Si7Sn (#215), uniaxial strain ∥ [110]: +0.5% | GW (G0W0 from PBE) | calculated bandgap energy 0.62 eV
ReS8Ti2W (#187), biaxially strained by -0.8% in the (0001) plane | GGA-PBE (remark: doubtful: the average over energy may be far from the value at the Fermi level itself, and can even change the other way) | density of states N(E) averaged over approximately EF ± 0.4 eV 0.380 states/eV per atom
CsF9Fe2Rb2 (#194) | r²SCAN | maximum spin magnetic moment on a single atom 4.240 μB
Ca2N (#166) | PBE+D3(BJ) | cell length a 3.567 Å | c-axis length 18.79 Å | ρ_calc 2.265 g/cm^3 | mean nearest-neighbour distance 2.412 Å [measured: a = 3.624, c = 19.1 Å (powder diffraction)]
CdZnTe2 (P-4m2) | r²SCAN (remark: without LO-TO splitting) | highest optical phonon frequency at Γ 169 cm^-1
Hf3O9Pb2Sn (#164) | r²SCAN+rVV10 | E_form -2.72 eV atom⁻¹
B4FeMnW4 (#83) | SevenNet-l3i5 (machine-learned potential) | bulk elastic modulus 314 GPa
HfNb2O8Zr (#10) | PW91 (remark: doubtful) | density of states N(E) averaged over approximately EF ± 0.4 eV 0.636 states/eV per atom
CdHg2Zn2Te5 (Imm2), +2.25% uniaxial strain along [100], other dimensions held | GGA-PBEsol | lowest zone-centre optic mode frequency (negative when imaginary) 20.10 cm^-1
FePtPdNi (Pmmm), +1.5% biaxial strain in the (010) plane, other dimensions held | LDA | magnetic moment per atom 1.15 μB/atom
hexagonal Si2W | GGA-PBE | volume 13.6 Å^3/atom [measured: Si2W (I4/mmm): volume = 13.48 Å³/atom (diffraction)]
stannite Cu2HgSiTe4 (I-42m), -3.6% biaxial strain in the (001) plane | GGA-PBEsol | strain energy per atom 15.23 meV per atom | average in-plane normal stress (+ tensile, − compressive) -2.543 GPa
h-BN-type MgO, (11-20) biaxial strain, ε∥ = -2.4%, ε⊥ = 0 | GW (G0W0 from PBE) | calculated bandgap energy 5.82 eV [measured: unstrained MgO (phase not stated): band gap = 7.8 eV (bulk value, approximate)]
Mo2CoNiP2 (P-62m), +3% shear strain between [0001] and [1-100] | GGA-PBE (remark: doubtful: the average over energy may be far from the value at the Fermi level itself, and can even change the other way) | density of states N(E) averaged over approximately EF ± 0.4 eV 0.637 states/eV per atom
GaSn2 (P2) | PET-MAD-S 1.6 (machine-learned potential) | E_form 0.15 eV atom⁻¹
CaO6PbTi2 (#99) | GGA-PBE (remark: doubtful) | electron band mass 0.92 m0